Simulation summary

[PBEsol] NbWRuC3 (Amm2): electrical resistivity at 300 K = 42 uOhm cm
[HISS] Nb4Ta3Zr (P4/mmm): calculated E_gap = 0.0 eV
[HSE06] Zn4SSeTe2 (Cm), uniaxial strain ε = +1.5% along [010]: lowest ω_opt(Γ) (< 0 if imaginary) = 51.90 cm-1
[PBEsol] InNi2Sb (P-6m2): bulk modulus K = 125 GPa
[HISS] GaCuO2 (I-42d) (remark: doubtful): calculated minimum vertical band gap = 1.362 eV [lab value: GaCuO2 (Pna21): band gap = 1.47 eV (powder, diffuse reflectance absorption edge)]
[r2SCAN] Al3InAsBi3 (Pmm2): calculated E_gap = 0.0 eV
[GAM] Zn3MgSe3Te (Amm2), (001)-plane biaxial strain: +3%: volume = 28 Å³ per atom
[r²SCAN+rVV10] SnI2 (R-3m): lowest ω_opt(Γ) (< 0 if imaginary) = 59.48 cm-1, average κL at room temperature = 0.731 W m-1 K-1, phonon thermal conductivity perpendicular to the c-axis at room temperature = 0.899 W m-1 K-1, lattice thermal conductivity κL along c at room temperature = 0.394 W m-1 K-1, average lattice thermal conductivity of the isotopically pure crystal at room temperature = 0.732 W m-1 K-1